| compound | space group | case | theory | remark | result | measured |
|---|---|---|---|---|---|---|
| Ni3Pt | #166 | - | r²SCAN+rVV10 | - | density of states within about 0.2 eV of the Fermi level 0.873 states/eV per atom; mean Fermi velocity 3.853 10⁵ m/s; spin polarisation near the Fermi level -64.20 %; largest spin moment on one atom 0.906 μB | - |
| Al2Ru3TaTi4 | #99 | neutral V(Al) center (next to 4 Al, 2 Ru and 8 Ti), 40-atom supercell, referenced to the pure elements | BEEF-vdW | doubtful: it includes the strain energy of another functional's geometry | defect formation energy 1.6 eV | - |
| Cd3S2Te | Imm2 | (100) surface, 8.5 Å film | MACE-MPA-0 (machine-learned potential) | - | surface energy 0.2 J/m2 | - |
| Ti7Fe5Co | Cm | - | SevenNet-0 (machine-learned potential) | - | bulk modulus 121 GPa | - |
| PtAl4Si | R-3m | neutral Si interstitial, 24-atom cell | r²SCAN+SOC | doubtful | density of states within about 0.4 eV of the Fermi level 0.241 states/eV per atom | - |
| Cs2SnBrI3 | Immm | (100) surface, 11.5 Å film | hybrid DFT (HSE06) | - | ionization energy 5.0 eV | - |
| Ru2B3 | P63/mmc | Al substituting for B (6-fold site), 1 in 24 | hybrid DFT (HSE06) | - | substitution energy 1.5 eV | - |
| YAgCuIn | F-43m | - | PET-OMat-S (machine-learned potential) | - | lowest optical phonon at the zone centre (negative if imaginary) 90.38 cm⁻¹ | - |
| ordered Mg0.5Cd0.25Zn0.25Se | #121 | S(Se) center, 1 of 16 replaced | DFT-PBEsol | - | calculated widest gap near the Fermi level 1.610 eV; calculated gap between filled and empty levels 1.610 eV | - |
| Ga4P3Sb | I-42m | - | optPBE-vdW | doubtful: it includes the strain energy of another functional's geometry | energy of formation -0.3 eV/atom | - |
| Au3Ag3In2 | P3m1 | - | PET-OMat-S (machine-learned potential) | - | elastic constant C11 93.79 GPa; elastic constant C12 71.44 GPa; elastic constant C13 54.38 GPa; elastic constant C33 99.03 GPa; elastic constant C44 -16.51 GPa | - |
| GaCr3V4 | #123 | neutral v(Cr) center (site 1 of 3), 32-atom supercell, referenced to the pure elements | TM | doubtful: it includes the strain energy of another functional's geometry | defect formation energy 3.0 eV | - |
| Ga2CuAu4 | #55 | (010) facet, 12.0 Å thick layer | hybrid DFT (HSE06) | doubtful: it includes the strain energy of another functional's geometry | surface energy 1.1 J/m2 | - |
| CoMoGe | #62 | - | SevenNet-l3i5 (machine-learned potential) | - | lowest optical phonon at the zone centre (negative if imaginary) 85.87 cm⁻¹ | - |
| SnCuPd4 | #12 | (010) facet, 12.9 Å thick layer | DFT (r2SCAN) | - | mean distance to the nearest neighbour 2.700 Å; distance between the film's outermost nuclei 11.37 Å; shortest distance between two atoms 2.674 Å | - |
| B2 InPd | - | As(In) center, 1 of 16 replaced | BEEF-vdW | - | density of states within about 0.4 eV of the Fermi level 0.339 states/eV per atom | - |
| K2PdS2 | Pbam | (100) surface, 10.2 Å film | hybrid DFT (HSE06) | - | mean distance to the nearest neighbour 2.653 Å; distance between the film's outermost nuclei 9.274 Å; shortest distance between two atoms 2.344 Å | - |
| Hf3Si2 | P4/mbm | Ni substituting for Hf (4-fold site), 1 in 18 | DFT (r2SCAN) | - | substitution energy 1.6 eV | - |
| Al5Mn | #189 | neutral V(Mn) center, 36-site supercell | DFT (r2SCAN) | doubtful: the moment doesn't fit the electron count, so bands are partly filled on this k-mesh | net spin moment of the cell 4.312 μB; largest spin moment on one atom 2.713 μB | - |
| Ga2Ta3Zr | #42 | (110) facet, 6.7 Å thick layer | HISS | - | calculated band gap 0.0 eV | - |
| ZrTiAg | - | (101) film, about 10 Å thick, with Zn for the outermost Ag | DFT-PBEsol | - | work function 3.9 eV | - |
| HfCs2BrCl4I | #107 | - | DFT (r2SCAN) | - | bulk modulus 11 GPa | - |
| Al3CuY2 | #8 | (010) facet, 6.6 Å thick layer | hybrid DFT (HSE06) | - | work function 3.9 eV | - |
| In3GaS6 | P1 | - | DFT (r2SCAN) | - | onset of strong absorption (10 per μm) 3.277 eV; reflectance at 589 nm 19.81 %; refractive index at 589 nm 2.602; extinction coefficient at 589 nm 0.072; refractive index at 193 nm 2.321; extinction coefficient at 193 nm 1.619 | - |
| Mg2GeSe4 | #121 | - | WC | doubtful | hole mass (harmonic mean over directions) 1.328 m_e | - |
| Ca4SbTe2Br | Cccm | - | DFT (r2SCAN) | - | hole mass (harmonic mean over directions) 0.373 m_e; median energy of the optical transitions 4.795 eV | - |
| ordered Mg0.25Zn0.75O | #139 | - | r²SCAN+D4 | - | calculated smallest direct gap 3.459 eV | Mg0.25Zn0.75O (alloy, P63mc): band gap 3.83 eV (film, optical absorption) |
| CoSn | P63/mmc | (10-10) surface, 10.0 Å film | MACE-MPA-0 (machine-learned potential) | - | surface energy 1.1 J/m2 | - |
| Rb3FeO3 | C2/m | F substituting for O (5-fold site), 1 in 12 | AM05 | - | net spin moment of the cell 1 μB; largest spin moment on one atom 3.669 μB | - |
| Al4Cu5Co | #12 | (010) facet, 4.0 Å thick layer | DFT-PBEsol | doubtful | density of states within about 0.2 eV of the Fermi level 0.652 states/eV per atom | - |
| InNb2Hf2 | #139 | Ag(In) center, 1 of 5 replaced | HISS | - | density of states within about 0.4 eV of the Fermi level 0.711 states/eV per atom | - |
| Al9NiTi2Pt3 | #146 | - | DFT-PBEsol | - | energy of formation -0.5 eV/atom | - |